Simulation summary

Calculations on Pt4CoAl5 in P4/mmm (+1.5% shear strain between [001] and [100]) with r²SCAN yield a net magnetic moment μ of 0.09 μB per atom.

With r²SCAN, we obtain for La$_2$InSi$_2$ (lanthanum indium silicide) in C2/m a formation energy of -0.67 eV/atom.

Calculations on CsRbOsCl$_4$Br$_2$ in I$\bar{4}$m2 with PBEsol+SOC yield a D(E) averaged from about 0.2 eV below to about 0.2 eV above E$_F$ of 0.351 states/eV per atom, a highest spin moment of any atom of 1.014 μB and a max. abs. orbital moment on a single atom of 0.298 μB.

With PBEsol, we obtain for the La-Pd-Cu-Ga compound LaPdCuGa in R3m a volume per atom of 19.6 Å^3/atom.

With PBEsol, we obtain for the Co-Ag-Cu compound Co$_2$Ag$_3$Cu$_3$ in Amm2 (+1.5% [010]/[001] shear strain) a net magnetic moment μ of 0.39 μB per atom.

With PET-OMAD-S (machine-learned potential), we obtain for the Nb-Mo-Pt-Al compound NbMo$_4$PtAl$_2$ in Pm a volume per atom of 15.3 Å^3/atom.

With mBEEF, we obtain for platinum triiodide in P321 a volume per atom of 35.7 Å^3/atom.

Calculations on palladium monotelluride in Fm$\bar{3}$m (+1.5% (001) biaxial strain) with PBEsol (remark: without LO-TO splitting) yield a highest phonon wavenumber at q = 0 (without LO–TO splitting) of 155 1/cm.

With PBEsol, we obtain for Pd$_2$Te$_3$ (palladium telluride) in R$\bar{3}$m a volume per atom of 23.1 Å^3/atom.

With PBEsol, we obtain for a two-dimensional structure of ordered WS$_{1.5}$Te$_{0.5}$ a directional harmonic mean hole mass ⟨1/m$_h$*⟩⁻¹ of 0.509 m_0.

With PBEsol, we obtain for the Gd-Zn-Cu compound Gd$_2$Zn$_2$Cu in C2/m a lowest optical-branch frequency at the BZ center (negative for an imaginary mode) of 52.72 1/cm.

Calculations on Ta2ReS6 in Cm with rev-vdW-DF2 yield a D(E) averaged from about 0.2 eV below to about 0.2 eV above E$_F$ of 0.378 states/eV per atom.

Calculations on SrZnBiSb (strontium zinc bismuth antimonide) in I4/mmm with LDA yield a formation energy of -0.55 eV/atom.

Calculations on C$_3$H$_5$N$_9$ in P$\bar{1}$ (+1.5% (001) biaxial strain) with r2SCAN+D3(BJ) yield a volume per atom of 9.7 Å^3/atom. In the lab, unstrained C3H5N9 (P-1) shows a volume of 9.92 Å³/atom (150 K, diffraction).

Calculations on Zn2AuAl in P4/mmm with LDA yield a computed energy band gap of 0.00 eV.

With MACE-MPA-0+D3(BJ) (machine-learned potential), we obtain for Na$_2$MnSiSe$_4$ in P$\bar{4}$ (+1% (100) biaxial strain) (remark: doubtful: the cells may differ in a second way, such as a distortion that only some of them made, so their differences needn't come from the stated change) a volume per atom of 23.7 Å^3/atom.